Calculated properties

triclinic KSO₄ [P1̄] was studied in r²SCAN+rVV10, where its heat of formation equals -1.63 eV atom⁻¹. In experiments on it, the formation enthalpy is -1961.1 kJ/mol for K2S2O8. Within r2SCAN, cubic K₂NaFeF₆ [Fm3̄m] is found to have a magnetic moment of 0.00 μ_B/atom. Within r2SCAN, monoclinic NaCuFe₂Se₃S [Cm] is found to have a heat of formation of -0.60 eV atom⁻¹. Within HSE06, cubic perovskite CsSrF₃ is found to have a calculated E_g^dir of 8.39 eV. PbHfCl6 [P-31c] was studied in HSE06, where its calculated VBM–CBM gap equals 4.36 eV. orthorhombic Rb₂NiP₂ [Pnma] was studied in r2SCAN, where its heat of formation equals -0.55 eV atom⁻¹. Within PBE, tetragonal NaBrF₂ [I4̄m2] is found to have a V/N of 25.2 Å³/atom. orthorhombic AgHgSI [Pmc2₁] was studied in r²SCAN+rVV10, where its V/N equals 29.2 Å³/atom. Measurements on AgHgSI (Pmma) find a volume of 29.06 Å³/atom (diffraction). Within PBE, orthorhombic Mn₃GeN [Cmcm] is found to have a magnetic moment of 0.45 μ_B/atom. Measurements on Mn3GeN (T4 tetragonal, I4/mcm) find a saturation moment per atom of 0.158 μB (approximate, extrapolated to 0 K and infinite field). tetragonal BaGe₂As₂ [P4₂mc] was studied in r²SCAN+rVV10, where its shear modulus equals 33 GPa and its E equals 81 GPa. Within PBE, hexagonal Mn₃Cu₃GeAs₂ [P6̄2m] is found to have a maximum local moment m_max of 3.51 μB, a magnetization of 0.00 T, a magnitude of the spin polarisation of the Fermi-level density of states of 0.0 % and an energetic preference for ferromagnetism over the lowest-lying alternative ordering of -145 meV per magnetic atom. orthorhombic TlCdF₃ [Amm2] was studied in r2SCAN, where its magnetic moment equals 0.00 μ_B/atom. rhombohedral AgBiTe₂ [R3̄m] was studied in HSE06 with spin-orbit coupling, where its E_g^dir − E_g (HSE06+SOC) equals 0.39 eV. Within r²SCAN+rVV10, orthorhombic Cr₂SI₃ [Ima2] is found to have a heat of formation of -0.65 eV atom⁻¹. Within HSEsol, cubic Tl₃NbSe₄ [I4̄3m] is found to have a calculated E_g^dir of 2.55 eV, a crystal density of 7.11 g cm⁻³ and an E_hull (compound itself excluded from the hull) of 0 meV atom⁻¹. Within r2SCAN, monoclinic Ba₄Ti₂O₇ [C2/m] (remark: the magnetic order is undecided) is found to have a maximum local moment m_max of 0.09 μB, a magnetization of 0.01 T, a magnitude of the spin polarisation of the Fermi-level density of states of 33 % and an energetic preference for ferromagnetism over the lowest-lying alternative ordering of 4 meV per magnetic atom. tetragonal BaZnSe₂ [I4̄2d] was studied in HSEsol, where its calculated VBM–CBM gap equals 2.37 eV. Bi2O3 [Cm] was studied in optB86b-vdW, where its heat of formation equals -1.20 eV atom⁻¹. Measurements on Bi2O3 (P21/c) find a formation enthalpy of -573.9 kJ/mol. Within r2SCAN, the cubic Hf₄Rh₃B₃ (100) surface [Pm3̄m] is found to have a specific surface energy of 2.11 J/m2. KNaZrF6 [P4/nmm] was studied in r2SCAN, where its magnetic moment equals 0.00 μ_B/atom. orthorhombic Hf₂SnO₆ [Pbcn] was studied in r2SCAN, where its calculated E_g^dir equals 4.56 eV. Within r2SCAN, hexagonal Pb₅Ge₃O₁₁ [P6̄] is found to have a heat of formation of -1.56 eV atom⁻¹. tetragonal zircon BiVO₄ was studied in r2SCAN, where its magnetic moment equals 0.00 μ_B/atom. Within GW (G0W0 from HSE06), Ca₃PCl₃ perovskite is found to have a calculated VBM–CBM gap of 4.05 eV. orthorhombic U₂MoOsC₄ [Pmn2₁] was studied in r2SCAN, where its maximum local moment m_max equals 0.98 μB, its magnetization equals 0.26 T, its magnitude of the spin polarisation of the Fermi-level density of states equals 51 % and its energetic preference for ferromagnetism over the lowest-lying alternative ordering equals 6 meV per magnetic atom. Within r²SCAN linear response, mean field, tetragonal YAcNi₂O₅ [P4/mmm] is found to have a mean-field T_N from linear-response exchange constants of 663 K. Within r2SCAN, orthorhombic TaCo₂IrH [Pmma] is found to have a maximum local moment m_max of 0.67 μB, a magnetization of 0.21 T, a magnitude of the spin polarisation of the Fermi-level density of states of 82 % and an energetic preference for ferromagnetism over the lowest-lying alternative ordering of 18.9 meV per magnetic atom. Within r2SCAN, tetragonal MnNi₂Pt [P4/mmm] is found to have an anisotropy field μ0H_a (r2SCAN) of -1.3 T, a magnetic hardness parameter κ (r2SCAN) of 0.00, an upper limit of (BH)_max in r2SCAN of 0 kJ/m³ and a magnetic polarization (J = μ_0M) from r2SCAN of 1.26 T. Within r2SCAN, Ti2MnCu [Fm-3m] is found to have a calculated VBM–CBM gap of 0.00 eV. Within r2SCAN, hexagonal ScNi₄B [P6/mmm] is found to have a V/N of 11.4 Å³/atom. Ir3AsS4 [C2] (no spin) was studied in r2SCAN, where its crystal density equals 10.00 g cm⁻³ and its cohesive energy equals 5.01 eV atom⁻¹. Within r2SCAN, cubic Ba₂EuAsO₆ [Fm3̄m] is found to have a V/N of 14.2 Å³/atom.